Ti8Pt8GaGe4Si3 (space group I-4m2) was studied in a learned potential, on a structure that the potential relaxed and DFT didn't, where its volume of the MLFF-optimized structure without DFT optimization equals 17.08 Å³/atom, its MLIP formation energy (MLIP-relaxed structure, no DFT relaxation) equals -0.870 eV atom⁻¹ and its MLIP energy above competing phases (MLIP-relaxed structure, no DFT relaxation) equals 43 meV per atom. Ga2Ti5O3 (space group P3m1) was studied in a learned potential, on a structure that the potential relaxed and DFT didn't, where its volume of the MLFF-optimized structure without DFT optimization equals 13.16 Å³/atom, its MLIP formation energy (MLIP-relaxed structure, no DFT relaxation) equals -1.647 eV atom⁻¹ and its MLIP energy above competing phases (MLIP-relaxed structure, no DFT relaxation) equals 227 meV per atom. Ge2Nb9Se3S3 (space group P-62m) was studied in a learned potential, on a structure that the potential relaxed and DFT didn't, where its volume of the MLFF-optimized structure without DFT optimization equals 18.52 Å³/atom, its MLIP formation energy (MLIP-relaxed structure, no DFT relaxation) equals -0.829 eV atom⁻¹ and its MLIP energy above competing phases (MLIP-relaxed structure, no DFT relaxation) equals 80 meV per atom. Bi4O7 (space group Cmcm) was studied in a learned potential, on a structure that the potential relaxed and DFT didn't, where its volume of the MLFF-optimized structure without DFT optimization equals 14.63 Å³/atom, its MLIP formation energy (MLIP-relaxed structure, no DFT relaxation) equals -1.055 eV atom⁻¹ and its MLIP energy above competing phases (MLIP-relaxed structure, no DFT relaxation) equals 46 meV per atom. When Bi4O7 (P-1) is measured, the volume is 15.47 Å³/atom (diffraction). Within a learned potential, on a structure that the potential relaxed and DFT didn't, ScGa3 (space group I4/mmm) is found to have a volume of the MLFF-optimized structure without DFT optimization of 17.40 Å³/atom, a MLIP formation energy (MLIP-relaxed structure, no DFT relaxation) of -0.465 eV atom⁻¹ and a MLIP energy above competing phases (MLIP-relaxed structure, no DFT relaxation) of 59 meV per atom. Experimentally, ScGa3 (Pm-3m) has a volume of 17.17 Å³/atom (diffraction). TlTe (space group Cmcm) was studied in a learned potential, on a structure that the potential relaxed and DFT didn't, where its volume of the MLFF-optimized structure without DFT optimization equals 31.34 Å³/atom, its MLIP formation energy (MLIP-relaxed structure, no DFT relaxation) equals -0.140 eV atom⁻¹ and its MLIP energy above competing phases (MLIP-relaxed structure, no DFT relaxation) equals 87 meV per atom. Measurements on TlTe (I4/mcm) find a volume of 32.37 Å³/atom (diffraction) and a formation enthalpy of -45 kJ/mol (at 298 K, by electromotive force measurements). Within a learned potential, on a structure that the potential relaxed and DFT didn't, CaNb12SnSi4C6 (space group P-6) is found to have a volume of the MLFF-optimized structure without DFT optimization of 14.53 Å³/atom, a MLIP formation energy (MLIP-relaxed structure, no DFT relaxation) of -0.525 eV atom⁻¹ and a MLIP energy above competing phases (MLIP-relaxed structure, no DFT relaxation) of 198 meV per atom. Sr7CuPd8F48 (space group P-1) was studied in a learned potential, on a structure that the potential relaxed and DFT didn't, where its volume of the MLFF-optimized structure without DFT optimization equals 14.38 Å³/atom, its MLIP formation energy (MLIP-relaxed structure, no DFT relaxation) equals -2.282 eV atom⁻¹ and its MLIP energy above competing phases (MLIP-relaxed structure, no DFT relaxation) equals 40 meV per atom. Within a learned potential, on a structure that the potential relaxed and DFT didn't, Y5Ir2Si2 (space group Pnma) is found to have a volume of the MLFF-optimized structure without DFT optimization of 22.47 Å³/atom, a MLIP formation energy (MLIP-relaxed structure, no DFT relaxation) of -0.767 eV atom⁻¹ and a MLIP energy above competing phases (MLIP-relaxed structure, no DFT relaxation) of 94 meV per atom. CaRhTe3 (space group P2_1/c) was studied in a learned potential, on a structure that the potential relaxed and DFT didn't, where its volume of the MLFF-optimized structure without DFT optimization equals 27.64 Å³/atom, its MLIP formation energy (MLIP-relaxed structure, no DFT relaxation) equals -0.916 eV atom⁻¹ and its MLIP energy above competing phases (MLIP-relaxed structure, no DFT relaxation) equals 129 meV per atom. Ca3La2Ge5 (space group Cmcm) was studied in a learned potential, on a structure that the potential relaxed and DFT didn't, where its volume of the MLFF-optimized structure without DFT optimization equals 25.28 Å³/atom, its MLIP formation energy (MLIP-relaxed structure, no DFT relaxation) equals -0.752 eV atom⁻¹ and its MLIP energy above competing phases (MLIP-relaxed structure, no DFT relaxation) equals 32 meV per atom. WSi2N4 (space group P6_3/mmc) was studied in a learned potential, on a structure that the potential relaxed and DFT didn't, where its volume of the MLFF-optimized structure without DFT optimization equals 10.21 Å³/atom, its MLIP formation energy (MLIP-relaxed structure, no DFT relaxation) equals -1.021 eV atom⁻¹ and its MLIP energy above competing phases (MLIP-relaxed structure, no DFT relaxation) equals -63 meV per atom. Within a learned potential, on a structure that the potential relaxed and DFT didn't, NdIrTl (space group P-62m) is found to have a volume of the MLFF-optimized structure without DFT optimization of 22.11 Å³/atom, a MLIP formation energy (MLIP-relaxed structure, no DFT relaxation) of -0.543 eV atom⁻¹ and a MLIP energy above competing phases (MLIP-relaxed structure, no DFT relaxation) of 81 meV per atom. Na2SrBr4 (space group P4_122) was studied in a learned potential, on a structure that the potential relaxed and DFT didn't, where its volume of the MLFF-optimized structure without DFT optimization equals 33.42 Å³/atom, its MLIP formation energy (MLIP-relaxed structure, no DFT relaxation) equals -2.057 eV atom⁻¹ and its MLIP energy above competing phases (MLIP-relaxed structure, no DFT relaxation) equals 44 meV per atom. Within a learned potential, on a structure that the potential relaxed and DFT didn't, Mg2Ir3Zn (space group P6_3/mmc) is found to have a volume of the MLFF-optimized structure without DFT optimization of 15.90 Å³/atom, a MLIP formation energy (MLIP-relaxed structure, no DFT relaxation) of -0.214 eV atom⁻¹ and a MLIP energy above competing phases (MLIP-relaxed structure, no DFT relaxation) of 77 meV per atom. Zr5Pt4Si (space group Cmcm) was studied in a learned potential, on a structure that the potential relaxed and DFT didn't, where its volume of the MLFF-optimized structure without DFT optimization equals 18.66 Å³/atom, its MLIP formation energy (MLIP-relaxed structure, no DFT relaxation) equals -1.022 eV atom⁻¹ and its MLIP energy above competing phases (MLIP-relaxed structure, no DFT relaxation) equals 61 meV per atom. Within a learned potential, on a structure that the potential relaxed and DFT didn't, Ba7Ti32TeO72 (space group Amm2) is found to have a volume of the MLFF-optimized structure without DFT optimization of 12.31 Å³/atom, a MLIP formation energy (MLIP-relaxed structure, no DFT relaxation) of -3.276 eV atom⁻¹ and a MLIP energy above competing phases (MLIP-relaxed structure, no DFT relaxation) of 20 meV per atom. Within a learned potential, on a structure that the potential relaxed and DFT didn't, CuMnTe2 (space group I-42d) is found to have a volume of the MLFF-optimized structure without DFT optimization of 27.70 Å³/atom, a MLIP formation energy (MLIP-relaxed structure, no DFT relaxation) of -0.247 eV atom⁻¹ and a MLIP energy above competing phases (MLIP-relaxed structure, no DFT relaxation) of 90 meV per atom. Within a learned potential, on a structure that the potential relaxed and DFT didn't, Zr6Ni7Al16 (space group Fm-3m) is found to have a volume of the MLFF-optimized structure without DFT optimization of 15.34 Å³/atom, a MLIP formation energy (MLIP-relaxed structure, no DFT relaxation) of -0.574 eV atom⁻¹ and a MLIP energy above competing phases (MLIP-relaxed structure, no DFT relaxation) of 83 meV per atom. ScOBr (space group Pnma) was studied in a learned potential, on a structure that the potential relaxed and DFT didn't, where its volume of the MLFF-optimized structure without DFT optimization equals 20.93 Å³/atom, its MLIP formation energy (MLIP-relaxed structure, no DFT relaxation) equals -3.069 eV atom⁻¹ and its MLIP energy above competing phases (MLIP-relaxed structure, no DFT relaxation) equals 50 meV per atom. Experiment gives ScOBr (Pmmn) a volume of 20.36 Å³/atom (293 K, diffraction). CaMgHg2Te4 (space group I-42m) was studied in a learned potential, on a structure that the potential relaxed and DFT didn't, where its volume of the MLFF-optimized structure without DFT optimization equals 35.75 Å³/atom, its MLIP formation energy (MLIP-relaxed structure, no DFT relaxation) equals -0.723 eV atom⁻¹ and its MLIP energy above competing phases (MLIP-relaxed structure, no DFT relaxation) equals 119 meV per atom. OsBeGe (space group Fdd2) was studied in a learned potential, on a structure that the potential relaxed and DFT didn't, where its volume of the MLFF-optimized structure without DFT optimization equals 12.10 Å³/atom, its MLIP formation energy (MLIP-relaxed structure, no DFT relaxation) equals -0.204 eV atom⁻¹ and its MLIP energy above competing phases (MLIP-relaxed structure, no DFT relaxation) equals -14 meV per atom. Within a learned potential, on a structure that the potential relaxed and DFT didn't, GdAl7Nb8O32 (space group P1) is found to have a volume of the MLFF-optimized structure without DFT optimization of 12.06 Å³/atom, a MLIP formation energy (MLIP-relaxed structure, no DFT relaxation) of -3.111 eV atom⁻¹ and a MLIP energy above competing phases (MLIP-relaxed structure, no DFT relaxation) of 58 meV per atom. ErNiGe (space group P6_3/mmc) was studied in a learned potential, on a structure that the potential relaxed and DFT didn't, where its volume of the MLFF-optimized structure without DFT optimization equals 17.50 Å³/atom, its MLIP formation energy (MLIP-relaxed structure, no DFT relaxation) equals -0.816 eV atom⁻¹ and its MLIP energy above competing phases (MLIP-relaxed structure, no DFT relaxation) equals 49 meV per atom.